Computed values

Compound	Space group	Case	Method	Result	lab value
NiIn4	Ccce	(110) surface, 10.9 Å film	PET-OMat-S (machine-learned potential)	surface energy 0.5 J/m2	-
Bi2O2Se	I4/mmm	-	LDA	volume 18 Å³/atom	volume 18.49 Å³/atom (diffraction)
Cd3Se2Te	P-3m1	Br_Te, 1 in every 4 substituted	PET-OMAD-S (machine-learned potential)	substitution energy -1.2 eV	-
ordered Hf0.5Ti0.5N	P4/mmm	H_N (next to 4 Hf and 2 Ti), 1-in-16 doping, with +2% equibiaxial strain parallel to (001)	PBEsol	density of states within about 0.4 eV of the Fermi level 0.412 states/eV per atom	-